SevenNet-l3i5 (machine-learned potential) predicts that TiZr₂O₆ (space group I4/mmm, no. 139) has a V/N of 10.8 Å3/atom.

PBE+SOC predicts that AlGaO₃ (space group R32, no. 155) (under biaxial strain of -2.4% in the (101̄0) plane) has a V/N of 9.1 Å3/atom.

PBE gives HfFePd (space group P-62c) a V/N of 16.5 Å3/atom.

PBEsol gives GaInAg₇Au (space group Pm, no. 6) a V/N of 17.2 Å3/atom.

CHGNet 0.3.0 (machine-learned potential) predicts that CoScSi (space group Pnma, no. 62) has a V/N of 14.6 Å3/atom.

PBEsol predicts that ordered Hf₀.₅Ti₀.₅Si (space group P2₁/m, no. 11) has a V/N of 15.8 Å3/atom.

r2SCAN predicts that CSiO₄ (space group Imm2, no. 44) (at p = 7.5 GPa) has a V/N of 11.5 Å3/atom.

PBEsol predicts that Ge₃C (space group P2₁/m, no. 11) has a V/N of 17.3 Å3/atom.

PBEsol gives Si₅C₃ (space group P4̄3m, no. 215) a V/N of 12.5 Å3/atom.

GFN1-xTB (tight binding) gives W2Mo2S5Se3 (space group P3m1) (+1.5% biaxial strain in the (0001) plane) (remark: doubtful: it relaxed to a cell whose proportions differ from the given one's by over 8%) a V/N of 18.4 Å3/atom.

PBE predicts that CoSi (space group Fm3̄m, no. 225) has a V/N of 12.6 Å3/atom.

PBE predicts that Zr₂CaSrO₆ (space group Cmmm, no. 65) has a V/N of 13.9 Å3/atom.

PBEsol predicts that AlInMgO₄ (space group Imma, no. 74) (under biaxial strain of -2.25% in the (001) plane) has a V/N of 10.9 Å3/atom.

PBEsol gives Co2Ag2In3Al3 (space group Pm) (-3% biaxial strain in the (001) plane) a V/N of 17.0 Å3/atom.

LDA predicts that wurtzite InSb (space group P6₃mc, no. 186) (-1.5% strain applied along the [11̄00] axis) has a V/N of 33.6 Å3/atom. As measured, unstrained InSb (F-43m) has a volume of 33.98 Å³/atom (diffraction).

r2SCAN gives BiTlCa (space group F4̄3m, no. 216) a V/N of 34.9 Å3/atom.